* BaCaGeS4 (P21/m): HSE06 computed smallest direct gap 3.688 eV, median energy of the optical transitions 7.540 eV
* Ta3CoBi (P21/m): r2SCAN mean distance from the Ta site to its first shell of neighbours 2.820 Å
* ordered TiTe1.25S0.75 (Cm), fixed Hf4Te5S3 cell: rVV10 (remark: doubtful: the average over energy may be far from the value at the Fermi level itself, and can even change the other way) density of states within about 0.4 eV of the Fermi level 0.527 states/eV per atom
* CoCr3 (Pm-3n): LDA (remark: doubtful: it includes the strain energy of another functional's geometry) energy of formation 0.0 eV per atom
* MoSeTe (P1): rev-vdW-DF2 energy of formation -0.4 eV per atom
* C5H5ClIN (P21/m), -0.75% uniaxial strain along [001]: r²SCAN+D3(BJ) volume 14 Å³ per atom [measured: unstrained C5H5ClIN (P21/m): volume = 14.63 Å³/atom (295 K, diffraction)]
* TiNb2WCo2 (I4mm), +1.5% biaxial strain in the (001) plane: HSE06 volume 15 Å³ per atom
* O (Cmcm), started as Cmcm: optB88-vdW bulk modulus 20 GPa [measured: O (solid): bulk modulus = 2.2 GPa]
* ordered Cd0.125Zn0.875S0.75Se0.25 (P3m1): MACE-MPA-0 (machine-learned potential) volume 22 Å³ per atom
* Al3Cu5Ir4 (P3m1): PBEsol energy of formation -0.2 eV per atom
* ZrV2S4Te2 (P-3m1), fixed Hf2ZrS4Te2 cell: LDA net moment 0.3 μB per atom
* ordered Ti3In0.5Ga0.5N (P4/mmm): r2SCAN (remark: doubtful: the average over energy may be far from the value at the Fermi level itself, and can even change the other way) density of states within about 0.2 eV of the Fermi level 0.929 states/eV per atom
* Pd15Pt (P-6m2), fixed PtAu15 cell: HSE06 computed band gap 0.0 eV
* Pt2Cu3 (I4/mmm): PET-MAD-S 1.6 (machine-learned potential) elastic constant C44 106.5 GPa, Poisson's ratio (Hill average) 0.353, longitudinal speed of sound in a polycrystal 4.200 km/s, transverse speed of sound in a polycrystal 2.004 km/s, elastic Debye temperature 284.4 K
* Ni4Pt4Ta (I4/mmm): PBEsol volume 13 Å³ per atom
* CuNi4Mo (I422): PET-OMat-S (machine-learned potential) volume 13 Å³ per atom
* A-type Eu2O3 (P-3m1): MACE-MPA-0 (machine-learned potential) volume 15 Å³ per atom [measured: Eu2O3 (Ia-3): volume = 16.05 Å³/atom (diffraction)]
* Be2Ge (Fm-3m): WC density of states within about 0.2 eV of the Fermi level 0.099 states/eV per atom
* UPO (P4/nmm): r2SCAN volume 15 Å³ per atom
* Al2YLaO6 (P4/mmm): MACE-MPA-0 (machine-learned potential) lowest optical phonon at the zone centre (negative if imaginary) -62.86 cm⁻¹
* C5FeO5 (C2/c), under 1 GPa pressure: HSE06+D3 longest distance from C to its first shell of neighbours 1.146 Å, change in volume -8.233 %
* C6F6 (P2_1/c): HSE06+D3 computed band gap 4.7 eV [measured: C6F6 (fluorographene): optical gap = 3.1 eV (fluorinated graphene paper, approximate, optical transmission)]
* gold (Fm-3m): PBEsol volume 17 Å³ per atom [measured: volume = 16.88 Å³/atom (293 K, diffraction)]
* ordered Ba0.25Ca0.75O (Cmmm): PBEsol bulk modulus 101 GPa